Crystal  Symmetry  System  lab value  Theory  Remark  Result
gallium aluminum arsenide (GaAl$_5$As$_6$)  No. 156  -  -  DFT-HSE06  -  calculated widest gap near the Fermi level 2.046 eV; calculated gap between filled and empty levels 2.046 eV
PbSn4Te5  I4/mmm  -  -  LAK  -  calculated widest gap near the Fermi level 0.330 eV; calculated gap between filled and empty levels 0.330 eV
Sc3In2AlN6  Cm  neutral N vacancy (next to 2 Al, 1 In and 3 Sc), 36-atom cell  -  DFT-PBE  -  calculated widest gap near the Fermi level 0.806 eV; calculated gap between filled and empty levels 0.000 eV
gallium aluminum phosphide (GaAl$_4$P$_5$)  No. 8  neutral point defect Cu$_\text{i}$, 30-atom cell  -  DFT-r2SCAN  -  calculated widest gap near the Fermi level 1.685 eV; calculated gap between filled and empty levels 0.000 eV
Ca$_3$I$_3$P  No. 221  neutral point defect I$_\text{P}$, 28-atom cell  -  DFT-PBE  -  calculated widest gap near the Fermi level 1.907 eV; calculated gap between filled and empty levels 0.000 eV
strontium titanium oxide (SrTiO$_3$)  No. 127  point defect Cl$_\text{O}$ (site 2 of 2), 1 in 18  undoped SrTiO3 (Pm-3m): band gap = 3.2 eV (bulk)  DFT-PBEsol  -  calculated widest gap near the Fermi level 1.785 eV; calculated gap between filled and empty levels 0.000 eV
magnesium mercury sulfide (MgHgS$_2$)  No. 115  neutral point defect V$_\text{S}$, 32-atom cell  -  PBE+D3(BJ)  -  calculated widest gap near the Fermi level 1.508 eV; calculated gap between filled and empty levels 1.508 eV
Ge$_3$O$_8$Si  No. 10  point defect N$_\text{O}$ (site 3 of 4), 12.5% N  -  HSEsol  -  calculated widest gap near the Fermi level 2.348 eV; calculated gap between filled and empty levels 2.348 eV; net spin moment of the cell 1 μB; largest spin moment on one atom 0.607 μB
SSe$_3$Te$_2$Zn$_6$  No. 156  neutral point defect V$_\text{Zn}$ (site 5 of 6), 36-atom cell  -  DFT-PBE  doubtful: the moment doesn't fit the electron count, so bands are partly filled on this k-mesh  calculated widest gap near the Fermi level 0.717 eV; calculated gap between filled and empty levels 0.000 eV
S$_3$Se$_2$Zn$_5$  No. 160  point defect Ga$_\text{Zn}$ (site 2 of 5), 6.67% Ga  -  DFT-PBEsol  -  calculated widest gap near the Fermi level 1.087 eV; calculated gap between filled and empty levels 0.000 eV
yttrium scandium indium nitride (YScInN$_3$)  No. 107  point defect O$_\text{N}$ (next to 4 In, 1 Sc and 1 Y), 6.67% O  -  DFT-PBEsol  -  calculated widest gap near the Fermi level 0.663 eV; calculated gap between filled and empty levels 0.000 eV
hafnium tin sulfide (HfSnS$_4$)  No. 164  -  -  PBE+D3(BJ)  -  calculated widest gap near the Fermi level 0.899 eV; calculated gap between filled and empty levels 0.899 eV
lithium barium fluoride (LiBaF$_3$)  No. 221  point defect Mg$_\text{Li}$, 1 in 8  undoped LiBaF3 (Pm-3m): band gap = 9.8 eV  DFT-PBEsol  -  calculated widest gap near the Fermi level 6.681 eV; calculated gap between filled and empty levels 0.000 eV
O$_4$SiZn$_2$  No. 122  neutral point defect Si$_\text{i}$, 28-atom cell  undoped O4SiZn2 (willemite, R-3): band gap = 5.4 eV  HSE03  -  calculated widest gap near the Fermi level 2.171 eV; calculated gap between filled and empty levels 2.171 eV
M'-type O$_4$TaY  -  -  optical gap = 5.1 eV (at an unstated temperature, from absorption and luminescence, on a powder)  HSEsol  -  calculated widest gap near the Fermi level 5.527 eV; calculated gap between filled and empty levels 5.527 eV
Sb$_2$Se$_2$Te  No. 160  point defect Bi$_\text{Te}$, 14.3% Bi  -  DFT (LDA)  doubtful: the k-points may have missed a band edge, or a crossing of bands  calculated widest gap near the Fermi level 0.476 eV